Calculated properties

compound, symmetry, case, functional, remark, result, observed
TaNb2Ni2Al7, Cm, -, SCAN, -, DOS within ~0.4 eV of EF 0.578 states/eV per atom, -
KPF6, R-3, +5.4% shear strain between [0001] and [11-20], DFT-PBEsol, -, average electron effective mass 0.62 m₀, -
CsTaF6, "R-3m, No. 166", -, DFT-PBEsol, doubtful, reciprocal of the direction-averaged inverse hole effective mass 4.760 m₀, -
Ta2TiSiC4, P3m1, +2% biaxial strain in the (10-10) plane, vdW-DF-C09, -, DOS within ~0.2 eV of EF 0.492 states/eV per atom, -
SrCaCoMoO6, "P4/n, No. 85", -, DFT-PBEsol, -, cell volume per atom 11.6 Å3/atom, -
C18H4F4N4S4, "P-1, No. 2", P = 3 GPa, r2SCAN+D3(BJ), -, cell volume per atom 10.5 Å3/atom, "C18H4F4N4S4 (P-1) at ambient pressure: volume 12.15 Å³/atom (93 K, diffraction)"
Sc3Ga2N5, I-4m2, -3.6% biaxial strain in the (001) plane, DFT-r2SCAN, -, cell volume per atom 12.8 Å3/atom, -
Na4Si3Ge, "Pmm2, No. 25", -0.5% equibiaxial strain in (010), r2SCAN-L, -, DOS within ~0.2 eV of EF 0.269 states/eV per atom, -
CaNb2O6, "C2/m, No. 12", -, DFT-PBEsol, -, compression modulus 100 GPa, -
Zr2AuAg, Pmma, -, DFT-PBEsol, -, enthalpy of formation -0.38 eV atom⁻¹, -
CrTiN2, "Pm, No. 6", lattice parameters set to CrWN2 values, DFT-PBEsol, -, DOS within ~0.4 eV of EF 0.542 states/eV per atom; highest spin moment of any atom 1.988 Bohr magnetons, -
MnFe2Co, "I4/mmm, No. 139", -, HISS, doubtful: it relaxed to a cell whose proportions differ from the given one's by over 8%, magnetization M 3.01 Bohr magnetons per atom, -